Simulation summary

Mg2SeS (P6_3mc) by DFT (PBEsol) => average volume per atom 24.3 A^3/atom
Mg2SnSiO6 (R3) by rigid-ion Morse (force field) => average volume per atom 10.3 A^3/atom
NaCl-type lutetium bismuthide, ε_[111] = +0.8%, uniaxial by PBEsol+D3(BJ) => average volume per atom 27.6 A^3/atom
EuBrI (Pnma) by PBE+U => average volume per atom 33.9 A^3/atom [measured: volume 32.41 Å³/atom (293 K, diffraction)]
CaSrHf2O6 (P4/mmm) by SevenNet-0 (machine-learned potential) => average volume per atom 14.0 A^3/atom
Mo4SSeTe6 (Pm) by MACE-MPA-0+D3(BJ) (machine-learned potential) => average volume per atom 23.2 A^3/atom
TiMoGe (P-62m) by DFT (PBEsol) => average volume per atom 15.4 A^3/atom
CuPt-ordered In2PAs (R3m) by GFN1-xTB (tight binding) => average volume per atom 27.2 A^3/atom
Hf3ZrO8 (P-4m2) by PET-OMat-S (machine-learned potential) => average volume per atom 11.3 A^3/atom
NaLiCl2 (Amm2) by DFT (PBEsol) => average volume per atom 20.3 A^3/atom
HfZrGeTiO8 (I-4) by RPBE => average volume per atom 11.1 A^3/atom
HfTiO4 (Pmn21) by PET-OMAD-S (machine-learned potential) => average volume per atom 18.5 A^3/atom
tantalum (Im-3m), +0.5% biaxial strain parallel to (001) by RPBE => average volume per atom 18.7 A^3/atom [measured: unstrained Ta (Im-3m): volume 18.01 Å³/atom (diffraction)]
CdZnIn4O8 (F-43m), ε_[001] = +0.75%, uniaxial by DFT (PBE) => average volume per atom 13.9 A^3/atom
InGa3O6 (Cm), under an applied pressure of 3 GPa by DFT (PBEsol) => average volume per atom 10.8 A^3/atom
CdZn2S3 (I-4m2), -1% biaxial strain in the (001) plane by PET-OMat-S (machine-learned potential) => average volume per atom 21.9 A^3/atom
Sn4SiGe3 (Cm), -1.5% biaxial strain in the (001) plane by PET-OMAD-S (machine-learned potential) => average volume per atom 27.6 A^3/atom
HfSnSi2O8 (I-4m2) by DFT (PBE) => average volume per atom 11.1 A^3/atom
Si2CGe (Pmm2) by DFT-LDA => average volume per atom 15.0 A^3/atom
Ga3PAs2 (Cc) by DFT (PBE) => average volume per atom 22.7 A^3/atom
La2GaScO6 (P4/mmm), at 10 GPa by MACE-MPA-0 (machine-learned potential) => average volume per atom 12.1 A^3/atom
WTi3C4 (R-3m), +1% biaxial strain parallel to (0001) by DFT (PBEsol) => average volume per atom 10.1 A^3/atom
fcc silver by RPBE => average volume per atom 18.7 A^3/atom [measured: volume 17.06 Å³/atom (diffraction)]
SnSiGe2 (P3m1), P3m1 order with 100% unlike pairs by DFT (PBEsol) => average volume per atom 24.7 A^3/atom
Sc3SbSeTe5 (Cm) by DFT (PBEsol) => average volume per atom 28.7 A^3/atom
Ba3ZrTi2O9 (Amm2) by rigid-ion Morse (force field) (remark: doubtful) => average volume per atom 13.5 A^3/atom
Rb2AgSbBr6 (Fm-3m) by SevenNet-l3i5 (machine-learned potential) => average volume per atom 36.0 A^3/atom
Co3PtGeSi3 (R3), -1.2% biaxial strain in the (0001) plane by DFT (PBE) => average volume per atom 12.0 A^3/atom
LaYIn2O6 (P3m1) by r2SCAN meta-GGA => average volume per atom 13.6 A^3/atom
Cs2Pb2Cl3I3 (P-4m2) by DFT (PBEsol) => average volume per atom 42.5 A^3/atom
HfZrTi2O8 (Pm), +0.8% biaxial strain parallel to (001) by SevenNet-l3i5 (machine-learned potential) => average volume per atom 19.3 A^3/atom
SnBiSbS4 (I-4m2) by DFT-LDA => average volume per atom 24.5 A^3/atom